K2CoCl4 (P21/m) by DFT (r2SCAN) → E_f -1.75 eV atom⁻¹
cubic pyrochlore cadmium niobate by a Pourbaix diagram (r2SCAN, with tabulated energies of ions and oxides) → max. atomic fraction in aqueous or gaseous species (O and H not counted, pH = 5 to 9, E = 0.6 to 1 V) 25 %, V(O-containing solid products)/V(parent) at the parent's least stable point for pH = 5 to 9 and E = 0.6 to 1 V 0.8, maximum Pourbaix decomposition energy over pH 5 to 9 and 0.6 to 1 V 0.07 eV atom⁻¹, decimal logarithm of the peak solubility in mol/kg for 5 ≤ pH ≤ 9 and 0.6 V ≤ E ≤ 1 V 0.00
Ta3Re (Pm-3n, No. 223) by DFT (r2SCAN) → V/N 17.2 Å3/atom
CsFeCl3F (Pmma, No. 51) by r2SCAN+U → calculated band gap E_g 2.33 eV
K3Pd(CN)3 (P-62m, No. 189) by DFT (r2SCAN) → magnetic moment 0.00 μB/atom
KTi2VO6 (P-1, No. 2) by r2SCAN+rVV10 → V/N 13.0 Å3/atom
Sc2Ti3Co9Al5 (R3m, No. 160) by DFT (PBE) → E_f -0.54 eV atom⁻¹
Sr3EuO4 (C2/m, No. 12) by DFT (r2SCAN) → maximum local magnetic moment 6.66 μB, magnetisation μ_0M 0.60 T, magnitude of the spin polarization at the Fermi level 88 %, magnetic energy difference ΔE = E_other − E_FM (lowest-energy other order) 3 meV per magnetic atom
Sr2CuO2Br2 (I4/mmm) by DFT (r2SCAN) → V/N 20.3 Å3/atom [expt.: volume = 19.50 Å³/atom (diffraction)]
perovskite NdLuO3 by DFT (PBE) → D_calc 8.38 g/cm3, E_hull (compound itself excluded from the hull) 25 meV atom⁻¹
(110)-oriented YRh2B2C surface (I4/mmm, No. 139) by DFT (r2SCAN) → E_surf 1.87 J m⁻²
YFe4P2 (P4_2/mnm, No. 136) by DFT (r2SCAN) → maximum local magnetic moment 2.70 μB, magnetisation μ_0M 1.24 T, magnitude of the spin polarization at the Fermi level 67 %, magnetic energy difference ΔE = E_other − E_FM (lowest-energy other order) 45 meV per magnetic atom
Li3AlGeO5 (Pna2_1, No. 33) by r2SCANh → V/N 10.2 Å3/atom
BiSnBr2 (P2_1/m, No. 11) by r2SCAN+rVV10 → D_calc 6.00 g/cm3, E_hull (compound itself excluded from the hull) 44 meV atom⁻¹, cohesion energy 2.82 eV atom⁻¹
PrPtBi (F-43m, No. 216) by DFT (r2SCAN) → V/N 27.1 Å3/atom
polonium(IV) iodide (PoI4) (C2/c, No. 15) by r2SCAN+rVV10 → D_calc 5.55 g/cm3, E_hull (compound itself excluded from the hull) -95 meV atom⁻¹, cohesion energy 1.88 eV atom⁻¹